DFT results

γ-phosphorus(V) nitride (Imm2, orthorhombic) (at 4 GPa) was studied in r²SCAN, where its a equals 2.602 Å, its cell parameter along the b axis equals 12.77 Å, its c equals 4.350 Å, its theoretical density equals 3.745 g/cm^3, its average nearest-neighbor distance equals 1.653 Å and its min. N–1NN distance equals 1.568 Å. Measurements on P3N5 (Imm2) find a = 2.613 Å (powder XRD, on the paper's own axes). Measurements on P3N5 (γ, Imm2) at ambient pressure find a density of 3.65 g/cm³.
the copper indium aluminum telluride CuIn4AlTe8 (P-42m, tetragonal) was studied in HSE06, where its a equals 6.257 Å, its c equals 12.29 Å, its theoretical density equals 5.419 g/cm^3 and its average nearest-neighbor distance equals 2.671 Å.
ordered Si0.5Sn0.5 (Cm, monoclinic) (at 1.5 GPa) was studied in r²SCAN, where its a equals 13.94 Å, its cell parameter along the b axis equals 4.177 Å, its c equals 5.977 Å, its theoretical density equals 4.637 g/cm^3, its average nearest-neighbor distance equals 2.475 Å and its min. Sn–1NN distance equals 2.579 Å.
Within r²SCAN, intermetallic ScMo5 (C2/m, monoclinic) (+0.75% biaxial strain in the (001) plane) is found to have an a of 10.23 Å, a cell parameter along the b axis of 3.202 Å, a c of 6.344 Å, a theoretical density of 8.859 g/cm^3, an average nearest-neighbor distance of 2.713 Å and a min. Mo–1NN distance of 2.628 Å.
Within r²SCAN, the sodium molybdenum chloride NaMoCl6 (R-3, rhombohedral) (+2% uniaxial strain along [0001]) is found to have an a of 6.312 Å, a c of 17.88 Å, a theoretical density of 2.678 g/cm^3, an average nearest-neighbor distance of 2.399 Å, a min. Cl–1NN distance of 2.338 Å and a longest center-to-vertex distance in the Cl coordination polyhedron of 2.338 Å.
caesium hexachloroniobate(V) (CsNbCl6) (R-3, rhombohedral) (at 8 GPa) was studied in r²SCAN, where its a equals 8.770 Å, its c equals 8.213 Å, its theoretical density equals 3.994 g/cm^3 and its average nearest-neighbor distance equals 2.459 Å.
Within HSE06, BiNbO4 (Cmc21) is found to have an a of 3.891 Å, a cell parameter along the b axis of 15.17 Å, a c of 5.681 Å, a theoretical density of 7.248 g/cm^3, an average nearest-neighbor distance of 1.997 Å and a mean bond length at the Bi site for 7-fold coordination of 2.459 Å. In experiments on BiNbO4 (phase not stated), the density is 7.297 g/cm³ (from XRD lattice parameters).
Within r²SCAN, GaAlP2 (P-4m2) is found to have an a of 3.864 Å, a c of 5.457 Å, a theoretical density of 3.233 g/cm^3, an average nearest-neighbor distance of 2.364 Å, a min. Ga–1NN distance of 2.367 Å and a longest center-to-vertex distance in the Ga coordination polyhedron of 2.367 Å.
intermetallic La2PtAu (Amm2, orthorhombic) was studied in r²SCAN, where its a equals 4.626 Å, its cell parameter along the b axis equals 4.005 Å, its c equals 11.43 Å, its theoretical density equals 10.51 g/cm^3 and its average nearest-neighbor distance equals 3.086 Å.
intermetallic CoPt3 (C2/m, monoclinic) (+3.6% biaxial strain in the (001) plane) was studied in r²SCAN, where its a equals 9.417 Å, its cell parameter along the b axis equals 2.842 Å, its c equals 4.602 Å, its theoretical density equals 17.84 g/cm^3, its average nearest-neighbor distance equals 2.702 Å and its min. Pt–1NN distance equals 2.699 Å.
Within r²SCAN, As6In7P (R3m, rhombohedral) (+2% uniaxial strain along [11-20]) is found to have an a of 4.298 Å, a c of 73.42 Å, a theoretical density of 5.375 g/cm^3, an average nearest-neighbor distance of 2.626 Å, a min. In–1NN distance of 2.565 Å and a longest center-to-vertex distance in the In coordination polyhedron of 2.653 Å.
Within r²SCAN, C4HfSi2W (P3m1, trigonal) is found to have an a of 3.207 Å, a c of 11.02 Å, a theoretical density of 7.891 g/cm^3 and an average nearest-neighbor distance of 1.952 Å.
Within r²SCAN, intermetallic NbRh (P4/mmm, tetragonal) is found to have an a of 2.850 Å, a c of 3.850 Å, a theoretical density of 10.40 g/cm^3, an average nearest-neighbor distance of 2.787 Å, a min. Rh–1NN distance of 2.787 Å and a longest center-to-vertex distance in the Rh coordination polyhedron of 2.850 Å. When it is measured, a = 2.842, c = 3.809 Å (diffraction).
the indium gallium aluminum arsenide InGa2AlAs4 (Pmm2, orthorhombic) was studied in HSE06, where its a equals 4.085 Å, its cell parameter along the b axis equals 4.089 Å, its c equals 11.61 Å, its theoretical density equals 4.974 g/cm^3, its average nearest-neighbor distance equals 2.488 Å and its min. As–1NN distance equals 2.464 Å.
Po2Rb3Se2Ta (Fmm2, orthorhombic) was studied in PBEsol, where its a equals 11.37 Å, its cell parameter along the b axis equals 12.76 Å, its c equals 8.838 Å, its theoretical density equals 5.249 g/cm^3 and its average nearest-neighbor distance equals 2.848 Å.
ordered Hf0.5Zr0.5S2 (P-3m1, trigonal) (+2.25% biaxial strain in the (0001) plane) was studied in r²SCAN+D3(BJ), where its a equals 3.727 Å, its c equals 11.58 Å, its theoretical density equals 4.745 g/cm^3, its average nearest-neighbor distance equals 2.567 Å, its min. S–1NN distance equals 2.558 Å and its longest center-to-vertex distance in the S coordination polyhedron equals 2.575 Å.